Computed values

According to rev-vdW-DF2, Ga<sub>2</sub>SeS (#160) (+1% (0001) biaxial strain) has a theoretical smallest direct gap of 0.825 eV.
At the HSE06 level, Ag<sub>2</sub>MgSiS<sub>4</sub> (#121) (under 1 GPa) shows a theoretical smallest direct gap of 2.813 eV.
At the AM05 level, NbLaSr<sub>2</sub>O<sub>6</sub> (#87) shows a theoretical smallest direct gap of 3.175 eV.
According to evGW@r2SCAN, GaInAg<sub>2</sub>Te<sub>4</sub> (#82) has a theoretical smallest direct gap of 1.136 eV. When AgGa0.5In0.5Te2 (alloy, I-42d) is measured, the band gap is 1.12 eV (film, 295 K, optical absorption edge).
According to LDA, In2GaN3 (Imm2) has a theoretical smallest direct gap of 0.152 eV.
At the HSE06 level, Zn<sub>4</sub>HgSe<sub>2</sub>Te<sub>3</sub> (#160) shows a theoretical smallest direct gap of 0.640 eV.
At the SCAN0 level, SnCaBaO<sub>4</sub> (#63) (at the lattice parameters of BaSrSnO<sub>4</sub>) shows a theoretical smallest direct gap of 5.201 eV.
At the HSE06 level, BaGeO<sub>3</sub> (#148) (+1% (11-20) biaxial strain, out-of-plane dimension fixed) shows a theoretical smallest direct gap of 5.237 eV.
At the HSE06 level, AlTlSrTeSe<sub>3</sub> (#39) shows a theoretical smallest direct gap of 1.081 eV.
According to LDA, Ge6SSeTe4 (P3m1) has a theoretical smallest direct gap of 0.439 eV.
At the PBEsol level, Al₂Ag₂STeSe₂ (C2, monoclinic) (-1% (001) biaxial strain) shows a theoretical smallest direct gap of 1.197 eV.
According to evGW0@PBEsol, WYN<sub>3</sub> (#40) has a theoretical smallest direct gap of 2.900 eV.
According to HSE06, TiSiC<sub>2</sub> (#160) (-0.5% [0001] uniaxial strain) has a theoretical smallest direct gap of 2.220 eV.
According to B3LYP, TlKH<sub>2</sub>F<sub>4</sub> (#97) has a theoretical smallest direct gap of 6.918 eV, a shear modulus (Hill average) of 8.92 GPa, a Young's modulus (Hill average) of 23.87 GPa, an elastic constant C11 of 36.54 GPa, an elastic constant C12 of 24.38 GPa and an elastic constant C13 of 13.87 GPa.
According to HSE06, Li<sub>3</sub>FrS<sub>2</sub> (#164) has a theoretical smallest direct gap of 3.725 eV.
At the RS-DDH+SOC level, CdIn4P4Se (R3m) shows a theoretical smallest direct gap of 1.040 eV.
According to PBEsol+D3, AlTe (R-3m) (-0.75% biaxial strain in the (0001) plane) has a theoretical smallest direct gap of 1.606 eV.
At the HSE06 level, BaO<sub>3</sub> (#41) (under 7.5 GPa) shows a theoretical smallest direct gap of 4.947 eV.
According to HSE06, GaAsO3 (R3m) has a theoretical smallest direct gap of 5.336 eV and a hole mass (harmonic mean over directions) of 1.942 m_e.
At the HSE06 level, TiZr<sub>2</sub>Ca<sub>3</sub>N<sub>6</sub> (#12) shows a theoretical smallest direct gap of 2.054 eV and a hole mass (harmonic mean over directions) of 0.387 m_e.
At the HSE06 level, Mg3CdS4 (P-4m2) shows a theoretical smallest direct gap of 3.648 eV.
At the r²SCAN level, HgBe4S2Te3 (R3m) shows a theoretical smallest direct gap of 0.237 eV.
At the HSE12 level, Cu2ZnZrSe4 (I-42m) (+1.5% shear strain between [001] and [100]) shows a theoretical smallest direct gap of 2.157 eV.
According to HSE06, InAsS<sub>4</sub> (#82) has a theoretical smallest direct gap of 3.364 eV and a hole mass (harmonic mean over directions) of 0.946 m_e.
At the HSE06 level, Al<sub>4</sub>PAs<sub>2</sub>Sb (#121) shows a theoretical smallest direct gap of 1.827 eV and a hole mass (harmonic mean over directions) of 0.328 m_e.
At the HSE06 level, InSc<sub>2</sub>N<sub>3</sub> (#71) (+0.8% (010) biaxial strain) shows a theoretical smallest direct gap of 2.836 eV.
According to TASK, TlBiS2 (R-3m) has a theoretical smallest direct gap of 1.437 eV. As measured, it has a band gap of 0.4 eV.
According to HSE06, wurtzite GaN (+4.5% [11-20]/[1-100] shear strain) has a theoretical smallest direct gap of 3.055 eV. As measured, unstrained GaN (wurtzite, P63mc) has a band gap of 3.4 eV (optical).
According to LDA, Ca5S4Se (I4/mmm) has a theoretical smallest direct gap of 1.910 eV.
According to vdW-DF3-opt2, Cd2Al2Se3Te2 (P-3m1) (on the lattice of Mg2Al2Se3Te2) has a theoretical smallest direct gap of 0.867 eV.
According to HSE06, GeBi<sub>4</sub>Te<sub>7</sub> (#164) (-3% (0001) biaxial strain) has a theoretical smallest direct gap of 1.172 eV. In the lab, unstrained GeBi4Te7 (P-3m1) shows a band gap of 0.21 eV (electrical resistivity).
According to HSE06, LuNbO4 (Cmc21) has a theoretical smallest direct gap of 4.822 eV, a hole mass (harmonic mean over directions) of 1.882 m_e, a shear modulus (Hill average) of 65.51 GPa, a Young's modulus (Hill average) of 164.1 GPa, a Poisson's ratio (Hill average) of 0.253 and a longitudinal speed of sound in a polycrystal of 5.298 km/s.